First-principles data

[GGA-PBEsol] Ba2Cu3 in R-3m: C33 = 43.93 GPa, C44 = 19.79 GPa, directionally averaged bare plasma frequency = 3.487 eV, ω_p (basal plane) = 3.365 eV, c-axis unscreened plasma energy = 3.719 eV, bulk resistivity × MFP, directional mean = 21.30 10⁻¹⁶ Ω m²
[GGA-PBEsol] CuPSe in Pnma: lowest zone-center optical phonon frequency (negative if imaginary) = 45.00 1/cm
[r²SCAN] Lu2Si2O7 in C2/m: atomic volume = 12.5 Å^3/atom; vs measured: volume = 12.51 Å³/atom (293 K, diffraction)
[rSCAN] rock salt ZrN, [001]–[110] shear strain: +2.25%: density of states within about 0.2 eV of the Fermi energy = 0.321 states/eV per atom, mean magnitude of the group velocity on the Fermi surface = 10.37 10⁵ m/s, E_strained − E_unstrained = 2.174 meV atom⁻¹, τ = 2.628 GPa
[revTPSS] MoRuIrO6 in P3m1, (0001) biaxial strain, ε = -1%: density of states within about 0.2 eV of the Fermi energy = 0.298 states/eV per atom, spin polarization around the Fermi energy = -5.38 %, highest spin magnetic moment among all atomic sites = 1.643 Bohr magnetons
[r²SCAN] Ba2ZrTiN4 in P4mm, +2.4% biaxial strain in the (001) plane, other dimensions held: lowest zone-center optical phonon frequency (negative if imaginary) = 72.38 1/cm
[GGA-PBEsol] rutile TiO2, [110]–[001] shear strain: +5.4% (remark: without LO-TO splitting): highest-frequency Γ mode without LO–TO splitting = 796 1/cm; vs measured: unstrained TiO2 (rutile, P42/mnm): highest zone-centre phonon = 826 cm⁻¹ (B2g, highest Raman-active mode)
[PET-MAD-S 1.6 (machine-learned potential)] Fr2Ag3Au3S4 in P-1 (remark: doubtful: it relaxed to a cell whose proportions differ from the given one's by over 8%): modulus of rigidity (Hill average) = 5.73 GPa, modulus of elasticity (Hill average) = 14.68 GPa, maximum zone-centre vibrational frequency of the computational cell = 330.9 1/cm, energy relative to the composition-weighted average of FrAg3S2 and FrAu3S2 in their P-3m1 forms = -12.07 meV atom⁻¹, ν_H = 0.280, speed of sound (longitudinal, polycrystalline) = 1.683 km s⁻¹
[r²SCAN] MgCdZnS3 in R3m, uniaxial [11-20] strain of +1%: atomic volume = 22.6 Å^3/atom
[PBEsol0] spinel Ni2GeO4, (001) biaxial strain, ε = +2% (remark: without LO-TO splitting): highest-frequency Γ mode without LO–TO splitting = 769 1/cm
[PET-OMat-S (machine-learned potential)] La2AuAg3 in Pmm2, at 3 GPa: lowest zone-center optical phonon frequency (negative if imaginary) = 54.81 1/cm
[r²SCAN] AcCuTeO6 in P312, [11-20]–[0001] shear strain: +3.6%: magnetization M = 0.22 μB/atom